1. BiSeO in No. 139: PET-OMAD-S (machine-learned potential) modulus of rigidity (Hill average) 19.54 GPa, Young's modulus E in the Hill approximation 53.81 GPa, second-order elastic constant C11 119.6 GPa, second-order elastic constant C12 73.13 GPa, second-order elastic constant C13 44.48 GPa, second-order elastic constant C33 102.3 GPa
2. wurtzite aluminum nitride, (11-20)-plane biaxial strain: -1.5%: PBEsol lowest zone-center optical phonon frequency (negative if imaginary) 234.9 cm^-1, average κ_L at 300 K 338.6 W/(m K), lattice thermal conductivity κ_⊥ (normal to c) at 300 K 347.2 W/(m K), c-axis lattice thermal conductivity at 300 K 321.5 W/(m K), average lattice thermal conductivity of the isotopically pure crystal at 300 K 339.0 W/(m K) [measured: unstrained AlN (2H, P63mc): thermal conductivity = 2.85 W/(cm K); unstrained AlN (P63mc): thermal conductivity = 285 W/(m K) (300 K), thermal conductivity = 285 W/(m K) (295 K)]
3. NaGaAs in No. 12: PET-MAD-S 1.6 (machine-learned potential) (remark: without LO-TO splitting) ω_max(Γ) 262 cm^-1
4. Ba2Al2O5 in No. 12: r²SCAN enthalpy of formation -3.10 eV per atom
5. Rh3Ru in No. 221: HISS mean atomic volume 13.3 A^3/atom
6. MgZn4Se3Te2 in No. 160: r²SCAN effective mass of electrons 0.14 mₑ
7. CuPd in No. 156: HSE06 theoretical E_g 0.00 eV [measured: CuPd (Pm-3m): band gap = 0 eV (metallic, no gap)]
8. MgBe3C8 in No. 71: LDA (remark: doubtful: it includes the strain energy of another functional's geometry) energy of mixing ΔE_mix (reference states: MgC2 and BeC2, both in space group P42/mnm) 56.56 meV per atom
9. paramontroseite vanadium dioxide in No. 62, (001)-plane biaxial strain: +2%: r²SCAN lowest zone-center optical phonon frequency (negative if imaginary) -84.71 cm^-1
10. Cu7Te in No. 225, using the Pd7Te cell parameters: HSE06 density of states N(E) averaged over approximately E_F ± 0.2 eV 0.333 states/eV per atom
11. InGa4P2As3 in No. 160, (0001)-plane biaxial strain: +1.2%: HSE06 lowest zone-center optical phonon frequency (negative if imaginary) 44.70 cm^-1
12. Ta2ZnC in No. 166: TM enthalpy of formation -0.42 eV per atom
13. wurtzite zinc telluride, +3.38% shear, axes [0001] and [1-100]: evGW0@r²SCAN theoretical E_g 2.55 eV [measured: ZnTe (P63mc): band gap = 2.3 eV (nanostructure, micro-photoluminescence of single nanowires at room temperature)]
14. SrLu2S2H4 in No. 139: r²SCAN+D3(BJ)-ATM (remark: without LO-TO splitting) ω_max(Γ) 1148 cm^-1
15. LaAg4In in No. 65: HSE06 B_0 73 GPa
16. BiInO3 in Cm: HSE06 mean atomic volume 16.4 A^3/atom [measured: BiInO3 (Pna21): volume = 13.99 Å³/atom (diffraction)]